{"formula": "Al3NiTa2", "sg": "P63/mmc", "xc": "PET-OMat-S (machine-learned potential)", "G_VRH [GPa]": 117.2, "aggregate Young's modulus Y (VRH) [GPa]": 285.4, "single-crystal elastic constant C11 [GPa]": 317.2, "single-crystal elastic constant C12 [GPa]": 74.23, "single-crystal elastic constant C13 [GPa]": 99.27, "single-crystal elastic constant C33 [GPa]": 338.5}
{"formula": "Sn3Si4", "sg": "R-3m", "xc": "PET-MAD-S 1.6 (machine-learned potential)", "G_VRH [GPa]": 32.33, "aggregate Young's modulus Y (VRH) [GPa]": 82.51, "single-crystal elastic constant C11 [GPa]": 109.7, "single-crystal elastic constant C12 [GPa]": 41.29, "single-crystal elastic constant C13 [GPa]": 32.93, "single-crystal elastic constant C33 [GPa]": 119.5}
{"formula": "Ca2LaSc", "sg": "P4mm", "xc": "HSE", "G_VRH [GPa]": 15.14, "aggregate Young's modulus Y (VRH) [GPa]": 37.50, "single-crystal elastic constant C11 [GPa]": 45.02, "single-crystal elastic constant C12 [GPa]": 9.62, "single-crystal elastic constant C13 [GPa]": 19.42, "single-crystal elastic constant C33 [GPa]": 29.36}
{"formula": "Cu8NiPt", "sg": "P4/m", "xc": "EAM (force field)", "G_VRH [GPa]": 60.47, "aggregate Young's modulus Y (VRH) [GPa]": 158.6, "maximum zone-centre phonon frequency ω_max of the modelled cell [cm-1]": 287.5, "excess enthalpy over a mechanical mixture of I4/m PtCu4 and I4/m NiCu4 [meV atom⁻¹]": 7.807, "Poisson's ratio νH in the Hill approximation": 0.311, "longitudinal sound velocity vl (polycrystalline) [km/s]": 4.497}
{"formula": "Si4TaTiW2", "sg": "Pmm2", "xc": "PET-OMat-S (machine-learned potential)", "G_VRH [GPa]": 61.75, "aggregate Young's modulus Y (VRH) [GPa]": 166.1, "Poisson's ratio νH in the Hill approximation": 0.345, "longitudinal sound velocity vl (polycrystalline) [km/s]": 5.206, "aggregate shear-wave velocity VS [km/s]": 2.531, "θD from the mean sound velocity [K]": 341.3}
{"formula": "AlN3Sc2", "sg": "P-3m1", "xc": "PET-OMAD-S (machine-learned potential)", "G_VRH [GPa]": 148.1, "aggregate Young's modulus Y (VRH) [GPa]": 363.2, "single-crystal elastic constant C11 [GPa]": 435.6, "single-crystal elastic constant C12 [GPa]": 121.9, "single-crystal elastic constant C13 [GPa]": 104.6, "single-crystal elastic constant C33 [GPa]": 458.3}
{"formula": "Au4PdY", "sg": "R3m", "xc": "PET-MAD-S 1.6 (machine-learned potential)", "G_VRH [GPa]": 44.60, "aggregate Young's modulus Y (VRH) [GPa]": 120.3, "single-crystal elastic constant C11 [GPa]": 200.1, "single-crystal elastic constant C12 [GPa]": 106.9, "single-crystal elastic constant C13 [GPa]": 94.84, "single-crystal elastic constant C33 [GPa]": 196.6}
{"formula": "F6LuNi", "sg": "R-3", "xc": "PET-OMat-S (machine-learned potential)", "G_VRH [GPa]": 28.95, "aggregate Young's modulus Y (VRH) [GPa]": 55.51, "single-crystal elastic constant C11 [GPa]": 50.11, "single-crystal elastic constant C12 [GPa]": -19.79, "single-crystal elastic constant C13 [GPa]": 11.95, "single-crystal elastic constant C33 [GPa]": 64.61}
{"formula": "GeHf4Nb2Si3Ta2", "sg": "C2", "xc": "PET-OMat-S (machine-learned potential)", "G_VRH [GPa]": 72.27, "aggregate Young's modulus Y (VRH) [GPa]": 188.0, "maximum zone-centre phonon frequency ω_max of the modelled cell [cm-1]": 353.1, "excess enthalpy over a mechanical mixture of Immm Hf2TaNbGe2 and Immm Hf2TaNbSi2 [meV atom⁻¹]": 1.195, "Poisson's ratio νH in the Hill approximation": 0.301, "longitudinal sound velocity vl (polycrystalline) [km/s]": 4.835}
{"formula": "IrPY", "sg": "P-62m", "xc": "PET-OMat-S (machine-learned potential)", "G_VRH [GPa]": 60.31, "aggregate Young's modulus Y (VRH) [GPa]": 160.0, "single-crystal elastic constant C11 [GPa]": 235.3, "single-crystal elastic constant C12 [GPa]": 103.6, "single-crystal elastic constant C13 [GPa]": 121.4, "single-crystal elastic constant C33 [GPa]": 222.6}
{"formula": "AsCuSeSi", "sg": "R3m", "xc": "SevenNet-l3i5 (machine-learned potential)", "G_VRH [GPa]": 20.90, "aggregate Young's modulus Y (VRH) [GPa]": 55.81, "single-crystal elastic constant C11 [GPa]": 86.96, "single-crystal elastic constant C12 [GPa]": 46.82, "single-crystal elastic constant C13 [GPa]": 35.67, "single-crystal elastic constant C33 [GPa]": 97.86}
{"formula": "AuKO2", "sg": "C2/m", "xc": "SevenNet-l3i5+D3(BJ) (machine-learned potential)", "G_VRH [GPa]": 14.32, "aggregate Young's modulus Y (VRH) [GPa]": 39.19, "Poisson's ratio νH in the Hill approximation": 0.368, "longitudinal sound velocity vl (polycrystalline) [km/s]": 3.227, "aggregate shear-wave velocity VS [km/s]": 1.474, "θD from the mean sound velocity [K]": 192.8}
{"formula": "B4NiW3", "sg": "Cm", "xc": "PET-OMat-S (machine-learned potential)", "G_VRH [GPa]": 127.9, "aggregate Young's modulus Y (VRH) [GPa]": 337.8, "maximum zone-centre phonon frequency ω_max of the modelled cell [cm-1]": 722.4, "Poisson's ratio νH in the Hill approximation": 0.321, "longitudinal sound velocity vl (polycrystalline) [km/s]": 6.007, "aggregate shear-wave velocity VS [km/s]": 3.086}
{"formula": "Sc2ZrGaC", "sg": "P4/mmm", "xc": "PET-OMat-S (machine-learned potential)", "G_VRH [GPa]": 87.82, "aggregate Young's modulus Y (VRH) [GPa]": 208.5, "single-crystal elastic constant C11 [GPa]": 241.6, "single-crystal elastic constant C12 [GPa]": 37.49, "single-crystal elastic constant C13 [GPa]": 39.94, "single-crystal elastic constant C33 [GPa]": 284.9}
{"formula": "AsRhSe", "sg": "P213", "xc": "r²SCAN", "G_VRH [GPa]": 92.10, "aggregate Young's modulus Y (VRH) [GPa]": 227.5, "single-crystal elastic constant C11 [GPa]": 305.0, "single-crystal elastic constant C12 [GPa]": 62.30, "single-crystal elastic constant C44 [GPa]": 76.49}
{"formula": "PScTa", "sg": "P4/nmm", "xc": "MACE-MPA-0 (machine-learned potential)", "G_VRH [GPa]": 43.22, "aggregate Young's modulus Y (VRH) [GPa]": 117.8, "single-crystal elastic constant C11 [GPa]": 191.5, "single-crystal elastic constant C12 [GPa]": 181.5, "single-crystal elastic constant C13 [GPa]": 79.04, "single-crystal elastic constant C33 [GPa]": 234.4}
{"formula": "AsBr6CsLi2", "sg": "R-3", "xc": "PET-OMat-S (machine-learned potential)", "G_VRH [GPa]": 5.70, "aggregate Young's modulus Y (VRH) [GPa]": 14.65, "single-crystal elastic constant C11 [GPa]": 25.81, "single-crystal elastic constant C12 [GPa]": 8.23, "single-crystal elastic constant C13 [GPa]": 4.91, "single-crystal elastic constant C33 [GPa]": 17.61}
{"formula": "HfO4Si", "sg": "I41/amd", "xc": "PET-OMAD-S (machine-learned potential)", "G_VRH [GPa]": 107.6, "aggregate Young's modulus Y (VRH) [GPa]": 278.0, "single-crystal elastic constant C11 [GPa]": 418.2, "single-crystal elastic constant C12 [GPa]": 63.46, "single-crystal elastic constant C13 [GPa]": 147.3, "single-crystal elastic constant C33 [GPa]": 471.8, "experiment": "Young's modulus = 297 GPa (powder, nanoindentation)"}
{"formula": "CdHgMg2S5Zn", "sg": "Cm", "xc": "GGA-PBEsol", "G_VRH [GPa]": 19.62, "aggregate Young's modulus Y (VRH) [GPa]": 53.24, "maximum zone-centre phonon frequency ω_max of the modelled cell [cm-1]": 352.2, "excess enthalpy over a mechanical mixture of Cm Mg2Hg2ZnS5 and Cm Mg2Cd2ZnS5 [meV atom⁻¹]": 0.314, "Poisson's ratio νH in the Hill approximation": 0.357, "longitudinal sound velocity vl (polycrystalline) [km/s]": 4.535}
{"formula": "Hg3S4Sn", "sg": "P-43m", "xc": "GGA-PBEsol", "G_VRH [GPa]": 2.67, "aggregate Young's modulus Y (VRH) [GPa]": 7.88, "single-crystal elastic constant C11 [GPa]": 61.71, "single-crystal elastic constant C12 [GPa]": 49.28, "single-crystal elastic constant C44 [GPa]": 1.39}
{"formula": "Li2Na2O4Ti", "sg": "C2/m", "xc": "GGA-PBEsol", "G_VRH [GPa]": 50.65, "aggregate Young's modulus Y (VRH) [GPa]": 125.4, "Poisson's ratio νH in the Hill approximation": 0.237, "longitudinal sound velocity vl (polycrystalline) [km/s]": 7.117, "aggregate shear-wave velocity VS [km/s]": 4.176}
{"formula": "CaGa2Se4", "sg": "I422", "xc": "PET-OMAD-S (machine-learned potential)", "G_VRH [GPa]": 21.72, "aggregate Young's modulus Y (VRH) [GPa]": 54.28, "single-crystal elastic constant C11 [GPa]": 50.82, "single-crystal elastic constant C12 [GPa]": 29.27, "single-crystal elastic constant C13 [GPa]": 17.63, "single-crystal elastic constant C33 [GPa]": 101.5}
{"formula": "In5Ga2As3Sb4", "sg": "R3m", "xc": "GGA-PBEsol", "G_VRH [GPa]": 23.51, "aggregate Young's modulus Y (VRH) [GPa]": 60.79, "single-crystal elastic constant C11 [GPa]": 82.24, "single-crystal elastic constant C12 [GPa]": 33.34, "single-crystal elastic constant C13 [GPa]": 28.65, "single-crystal elastic constant C33 [GPa]": 94.63}
{"formula": "AlInMn", "sg": "P42/mmc", "xc": "r²SCAN", "remark": "not the ground state; doubtful", "G_VRH [GPa]": 42.88, "aggregate Young's modulus Y (VRH) [GPa]": 105.5, "single-crystal elastic constant C11 [GPa]": 145.1, "single-crystal elastic constant C12 [GPa]": 3.04, "single-crystal elastic constant C13 [GPa]": 35.78, "single-crystal elastic constant C33 [GPa]": 151.4}